Crystal	Space group	System	Theory	Volume [Å³/atom]	observed
alpha-MgCl2	-	under biaxial strain of +3% in the (0001) plane	PET-OMat-S+D3(BJ) (machine-learned potential)	23.0	unstrained MgCl2 (R-3m): volume = 21.88 Å³/atom (diffraction)
Te3SeO12	P4/m	external pressure of 2.5 GPa	MACE-MPA-0 (machine-learned potential)	12.7	-
tetragonal Tl2Ba2CuO6	-	[110] axis strained uniaxially by +1.5%	PET-MAD-S 1.6 (machine-learned potential)	16.1	unstrained Tl2Ba2CuO6 (Cmce): volume = 15.87 Å³/atom (diffraction)
rock-salt CsCl	Fm-3m	[111] axis strained uniaxially by -1%	GGA-PBE	44.4	unstrained CsCl (Fm-3m): volume = 43.24 Å³/atom (diffraction)
Sb2Te3	R-3m	external pressure of 1.5 GPa	CHGNet 0.3.0+D3(BJ) (machine-learned potential)	30.4	Sb2Te3 (R-3m) at ambient pressure: volume = 31.97 Å³/atom (302 K, diffraction)
ordered In0.2Al0.8P	R3m	-	SevenNet-l3i5 (machine-learned potential)	21.8	-
La2NiZnS6	R-3	external pressure of 1 GPa	GGA-PBE	19.8	-
paraelectric hexagonal YMnO3	-	-	SevenNet-l3i5 (machine-learned potential)	13.0	YMnO3 (P63cm): volume = 12.37 Å³/atom (180 K, diffraction)
SnSi2O6	C2	+1% uniaxial strain along [100]	DFT-LDA	13.5	-
LaTaO4	P-4m2	-	SevenNet-l3i5 (machine-learned potential)	12.8	LaTaO4 (Cmc21): volume = 13.70 Å³/atom (diffraction)
Pb2SnTiO6	P4mm	-	LAK	13.6	-
TiRuIrAl	P4mm	-1% uniaxial strain along [110]	PET-OMat-S (machine-learned potential)	14.2	-
HfMoN2	P-6m2	under biaxial strain of -2% in the (0001) plane	GGA-PBEsol	10.4	-
CuCdVO4	Cmcm	-	PBE+U	13.2	volume = 12.72 Å³/atom (diffraction)
SnHfGe2	R3m	-	PET-OMat-S (machine-learned potential)	29.6	-
Sc2RuBiO6	R3	under biaxial strain of +0.75% in the (0001) plane	GGA-PBE	12.8	-